First-principles data

ZnCd3SSe2Te (space group Amm2, orthorhombic) / LC-ωPBE / calculated band gap: 5.6 eV
LiZrRuBi (space group F-43m, cubic), lattice fixed to that of LiZrRuSb / HSE06 hybrid DFT / calculated band gap: 1.5 eV
YZnPtGe2 (space group F222) / HSE06 hybrid DFT / calculated band gap: 0.0 eV
In4AlN5 (space group R3m), -4.5% uniaxial strain along [1-100] / rev-vdW-DF2 / calculated band gap: 0.0 eV
Mg3BN3 (space group P63/mmc) / AM05 / calculated band gap: 1.5 eV
MoC (space group Cmcm), on the lattice of MoB / HSE06 hybrid DFT / calculated band gap: 0.0 eV; vs measured: unstrained MoC (phase not stated): band gap = 0 eV (a metal, no gap)
Cu2O (space group Cmcm, orthorhombic) / HSEsol / calculated band gap: 1.9 eV; vs measured: Cu2O (phase not stated): band gap = 2.0 eV (direct, approximate value)
Cs2CaCd2Se4 (space group C2/m, monoclinic), -3% (010) biaxial strain, out-of-plane dimension fixed / DFT (PBEsol) / calculated band gap: 1.5 eV
Ba2ZnO2Cl2 (space group C2/m) / HSE06 hybrid DFT / calculated band gap: 5.5 eV
FeO4 (space group I-42m, tetragonal), at a pressure of 6 GPa / rVV10 (remark: doubtful: two programs disagree under rVV10) / calculated band gap: 0.1 eV
Sn2SiGeSe6 (space group P21) / mTASK / calculated band gap: 1.6 eV
CuAlSeS (space group Pm, monoclinic) / DFT (PBEsol) / calculated band gap: 2.3 eV
AgLa2Y (space group I-4m2), on the lattice of MgLa2Y / HSE06 hybrid DFT / calculated band gap: 0.0 eV
Zn2GaPN4 (space group I-4), +2% biaxial strain in the (001) plane / DFT-LDA / calculated band gap: 2.5 eV
Mg3CdTe4 (space group P-43m, cubic), at a pressure of 1 GPa / HSE06 hybrid DFT / calculated band gap: 2.8 eV; vs measured: Mg3CdTe4 (alloy, F-43m): band gap = 2.8 eV (film)
MoSi2-type Cr2Al, ε_[100] = +1%, uniaxial / HSE12 / calculated band gap: 0.0 eV
LiScPt (space group P21/m, monoclinic) / HSE06 hybrid DFT / calculated band gap: 0.0 eV
CuAlTe2 (space group I-42d), +1.5% biaxial strain in the (100) plane / TASK / calculated band gap: 2.3 eV; vs measured: unstrained CuAlTe2 (I-42d): band gap = 2.06 eV (approximate)
orthorhombic CaGeO3 perovskite, biaxially strained by -0.75% in the (100) plane / GW (G0W0 from HSE06) / calculated band gap: 5.1 eV
Rb2V2Br3Cl3 (space group Pm, monoclinic) / r2SCAN meta-GGA (remark: not the ground state) / calculated band gap: 1.6 eV
M-YTaO4 (space group C2/c) / MVS / calculated band gap: 4.9 eV; vs measured: band gap = 5.0 eV (transmittance)
Au2InCuSb2 (space group R3m, rhombohedral) / DFT-LDA / calculated band gap: 0.0 eV
Mg3Pd3In (space group R-3m, rhombohedral) / MS0 / calculated band gap: 0.0 eV
HfTiSi2O8 (space group C222, orthorhombic), ε_[010] = -2.25%, uniaxial / DD-PBE0 / calculated band gap: 4.8 eV